Computed values

In4Ni in Cmmm, orthorhombic; r2SCAN meta-GGA; formation energy: 0.0 eV/atom
AlGa7Be3I16 in P1, triclinic; r2SCAN+rVV10; formation energy: -0.5 eV/atom
Ba2HIO6 in Cm, monoclinic; r2SCAN meta-GGA; formation energy: -1.8 eV/atom
Fe2AsS3 in P21, monoclinic; r2SCAN meta-GGA; formation energy: -0.4 eV/atom
Ni2SmSi2 in I4/mmm, tetragonal; r2SCAN meta-GGA; formation energy: -0.8 eV/atom
ordered Rb0.5Li0.5YO2 in R3m, rhombohedral; r2SCAN meta-GGA; formation energy: -3.0 eV/atom
Pt2HfLu in Pmmn, orthorhombic; r2SCAN+rVV10; formation energy: -1.3 eV/atom
MoNbAs2S4 in R3m, rhombohedral; r2SCAN meta-GGA; formation energy: -0.8 eV/atom
Pd5Li8H7 in I4mm, tetragonal, no spin; r2SCAN meta-GGA; formation energy: -0.4 eV/atom
Pt3Ti in I4/mmm, tetragonal; GGA-PBE; formation energy: -0.8 eV/atom
Co4Th4Ge12H in Cm, monoclinic, no spin; r2SCAN meta-GGA; formation energy: -0.4 eV/atom
U2SbAs3 in P-4m2; r2SCAN meta-GGA; formation energy: -0.8 eV/atom
La3SbS3 in R3c; r2SCAN+rVV10; formation energy: -2.2 eV/atom
Sc2Ra2O5 in P4/mmm, tetragonal; r2SCAN meta-GGA; formation energy: -3.3 eV/atom
PtOs2Re2 in R-3m, rhombohedral; r2SCAN meta-GGA; formation energy: -0.1 eV/atom
TlHf2Te4 in C2/m; r2SCAN+rVV10; formation energy: -0.8 eV/atom
Ir2BaP2 in I4/mmm, tetragonal; r2SCAN+rVV10; formation energy: -1.0 eV/atom
Ruddlesden-Popper Sr2TiO4 in I4/mmm; r2SCAN meta-GGA; formation energy: -3.3 eV/atom; vs lab value: formation enthalpy = -2288 kJ/mol (298 K, Kubaschewski's thermochemical tables)
Ga2Ra3O5Br2 in I4/mmm, tetragonal; r2SCAN+rVV10; formation energy: -2.4 eV/atom
TlPd3 in Pm-3m, cubic; r2SCAN+rVV10; formation energy: -0.2 eV/atom
TlLa2 in I4/mmm, tetragonal; GGA-PBE; formation energy: -0.3 eV/atom
Ti4Ni2P5 in R-3m; r2SCAN meta-GGA; formation energy: -1.1 eV/atom
Cu3TlSe2 in R3m, rhombohedral; r2SCAN meta-GGA; formation energy: -0.2 eV/atom
Al3AuRu2 in Cmmm, orthorhombic; r2SCAN meta-GGA; formation energy: -0.7 eV/atom
AuOF in P21/c, monoclinic; r2SCAN+D4; formation energy: -0.6 eV/atom
Al2ScYO6 in Pmc21, orthorhombic; r2SCAN meta-GGA; formation energy: -3.6 eV/atom
Ir3Lu in Pm-3m, cubic; GGA-PBE; formation energy: -0.5 eV/atom
BeBaS2 in C2/c, monoclinic; r2SCAN+rVV10; formation energy: -1.8 eV/atom
MoTiS in P4/nmm, tetragonal; r2SCAN meta-GGA; formation energy: -1.0 eV/atom
Rh7Si6Te8 in P21/c, monoclinic; r2SCAN+rVV10; formation energy: -0.5 eV/atom
cerium(IV) orthosilicate in I41/amd, tetragonal; r2SCAN meta-GGA; formation energy: -3.3 eV/atom; vs lab value: formation enthalpy = -1972 kJ/mol, or -3.406 eV/atom (powder, 298 K, oxide melt solution calorimetry)
Ti5Ta2C2N6 in P1; r2SCAN meta-GGA; formation energy: -1.5 eV/atom